DFT results

[GGA-PBEsol] monoclinic Ga2AlAu3Se6 (#12): avg. distance from Al to its 6 NNs = 2.539 angstrom, avg. distance from Ga to its 6 NNs = 2.575 angstrom
[PET-OMAD-S (machine-learned potential)] tetragonal HgK2GeSe4 (#121): lowest zone-centre optic mode frequency (negative when imaginary) = 36.60 1/cm
[GGA-PBEsol] tetragonal Co2Ir3 (#139): calculated bandgap = 0.00 eV
[r²SCAN] ilmenite cadmium metastannate (#148): unit-cell parameter a = 5.476 angstrom, unit-cell parameter c = 15.02 angstrom, density ρ = 7.129 g/cm^3, average distance from each atom to its closest neighbor = 2.087 angstrom, avg. distance from Cd to its 6 NNs = 2.346 angstrom; vs observed: a = 5.453, c = 14.96 Å; CdSnO3 (perovskite type, Pnma): density 7.615 g/cm³ (X-ray cell volume)
[TPSS] half-Heusler CoMnTe, uniaxial [111] strain of +1.5%: near-Fermi-level density of states (DOS, window half-width ≈ 0.2 eV) = 0.442 states/eV per atom, mean Fermi velocity ⟨vF⟩ = 4.418 10⁵ m/s, spin polarisation near the Fermi level = 99.78 %, largest local spin magnetic moment μ_spin = 3.598 μ_B
[GGA-PBEsol] rhombohedral Al2GaB2P5 (#160) (remark: without LO-TO splitting): top zone-centre optical mode = 750 1/cm
[DFT-LDA] NiPd3In8 (Pm-3m): mixing energy relative to PdIn2 and NiIn2 in the Fm-3m structure = 2.120 meV/atom
[PBEsol+SOC] hexagonal W2Se3Te (#187) (remark: doubtful): conduction-band effective mass = 0.60 m₀
[GGA-PBEsol] Hg4SeSPo2 (I-4): polycrystalline shear modulus in the Voigt-Reuss-Hill approximation = 11.85 GPa, modulus of elasticity (Hill average) = 32.67 GPa, elastic modulus C11 = 54.28 GPa, elastic modulus C12 = 40.41 GPa, elastic modulus C13 = 40.26 GPa, elastic modulus C33 = 53.37 GPa
[r²SCAN] monoclinic InLuF4 (#15): formation enthalpy = -3.48 eV atom⁻¹
[HSE03] hexagonal RuY (#194): near-Fermi-level density of states (DOS, window half-width ≈ 0.2 eV) = 0.372 states/eV per atom, mean Fermi velocity ⟨vF⟩ = 7.199 10⁵ m/s
[GGA-PBEsol] rhombohedral AgK4RbSb2 (#166) (remark: without LO-TO splitting): top zone-centre optical mode = 190 1/cm
[LAK] Bi3O4Br (P4/mmm): median optical excitation energy = 6.406 eV
[HISS] triclinic Ge4S7O (#1): calculated direct band gap = 4.031 eV
[SevenNet-l3i5 (machine-learned potential)] SrPt2Au3 (P6/mmm): polycrystalline shear modulus in the Voigt-Reuss-Hill approximation = 38.80 GPa, modulus of elasticity (Hill average) = 105.3 GPa, elastic modulus C11 = 150.1 GPa, elastic modulus C12 = 88.68 GPa, elastic modulus C13 = 108.1 GPa, elastic modulus C33 = 235.9 GPa
[HSE] epsilon-titanium monoxide, (10-10) biaxial strain, ε = -1.6%: near-Fermi-level density of states (DOS, window half-width ≈ 0.2 eV) = 0.061 states/eV per atom, strain energy Es = 8.300 meV/atom, mean in-plane stress σ∥ (positive = tensile) = -8.364 GPa
[optB88-vdW] tetragonal GaNi2Ag (#123): volume per atom = 13.4 Å³/atom
[r²SCAN] Na2CdSnSe2S2 (C2): average electronic part of the relative permittivity = 4.495, mean long-wavelength refractive index = 2.120
[PET-OMat-S (machine-learned potential)] orthorhombic Ni3AlBa2Ge4 (#21) (remark: doubtful: the cell and its end members may not have kept one structure): mixing energy relative to BaAl2Ge2 and BaNi2Ge2 in the I4/mmm structure = 18.49 meV/atom
[GGA-PBEsol] rhombohedral Bi2Se3 (bismuth(III) selenide) (#167): lowest zone-centre optic mode frequency (negative when imaginary) = 28.76 1/cm
[WC] monoclinic PbCl2 (lead(II) chloride) (#11), (100) biaxial strain, ε = +1.5%: calculated bandgap = 3.34 eV; vs observed: PbCl2 (Pnma): band gap 4.86 eV (probably a direct gap, at an unstated temperature, from optical spectra, on microcrystals embedded in NaCl)
[r²SCAN] tetragonal InAgAt4 (#82): calculated bandgap = 1.67 eV
[GGA-PBEsol] orthorhombic NbTi2N3 (#71): formation enthalpy = -1.68 eV atom⁻¹
[HSE06+D3(BJ)] monoclinic PtSnS2Te2 (#10), uniaxial [100] strain of -3.6% (remark: without LO-TO splitting): top zone-centre optical mode = 322 1/cm
[GGA-PBEsol] cubic PbS2 (lead(IV) sulfide) (#227), lattice parameters set to SnS2 values: near-Fermi-level density of states (DOS, window half-width ≈ 0.4 eV) = 0.497 states/eV per atom
[SCAN+rVV10] tetragonal AlInLa2 (#123): formation enthalpy = -0.54 eV atom⁻¹
[r²SCAN] cubic RhNb (#221): near-Fermi-level density of states (DOS, window half-width ≈ 0.2 eV) = 1.658 states/eV per atom, mean Fermi velocity ⟨vF⟩ = 4.135 10⁵ m/s
[GGA-PBEsol] hexagonal CuS (copper monosulfide) (#186): lowest zone-centre optic mode frequency (negative when imaginary) = 24.32 1/cm
[GFN1-xTB (tight binding)] tetragonal Al5P2As3 (#119): elastic modulus C44 = 41.91 GPa, VRH Poisson's ratio = 0.301, empirically predicted hardness HV = 4.765 GPa, polycrystalline longitudinal sound velocity = 5.839 km s⁻¹, vt (polycrystal) = 3.115 km s⁻¹, Debye temperature from elastic wave velocities = 372.4 K
[r²SCAN] rhombohedral Ag3SeF (#146) (remark: doubtful): average electronic part of the relative permittivity = 7.585, mean long-wavelength refractive index = 2.754
[GGA-PBEsol] rhombohedral KIBr2 (#166) (remark: doubtful): hole effective mass (harmonic mean over directions) = 1.837 m₀
[HSE] orthorhombic BaS2 (barium disulfide) (#71) (remark: without LO-TO splitting): top zone-centre optical mode = 503 1/cm; vs observed: BaS2 (C2/c): highest zone-centre phonon 474 cm⁻¹ (nanostructure, Raman)